Simulation summary

At the HSE06 hybrid DFT level, hexagonal Cu$_{8}$NiP$_{3}$ in P6$_{3}$ shows a calculated band gap of 0.00 eV.
According to r2SCAN meta-GGA, rhombohedral ThKAsSe in R3m has a net moment of 0.00 μB/atom.
At the r2SCAN meta-GGA level, Zn2(C2H8N2)(HPO3)2 in P21/c shows a shear modulus of 14 GPa and a Young's modulus of 37 GPa.
According to r2SCAN meta-GGA, trigonal V$_{4}$Ti$_{3}$CoS$_{14}$ in P3 has a volume of 18.0 Å³/atom.
At the r²SCAN+rVV10 level, a neutral Va$_{V}$ center in rhombohedral VMg$_{3}$S$_{4}$ in R$\bar{3}$m (V-rich chemical potentials) shows a defect formation energy of 1.89 eV.
At the r2SCAN meta-GGA level, C49 HfSi2 in Cmcm shows a volume of 16.2 Å³/atom. Experimentally, it has a volume of 16.23 Å³/atom (diffraction).
At the r²SCAN+rVV10 level, orthorhombic InIrMg in Fddd shows a density of 9.55 g/cm³, an energy above competing phases of 46 meV/atom, a cohesive energy of 4.34 eV/atom and a states at Fermi level of 0.37 per eV per atom.
At the GGA-PBEsol level, tetragonal Sn$_{2}$Ni$_{12}$WTe$_{2}$ in I4mm shows a volume of 13.4 Å³/atom.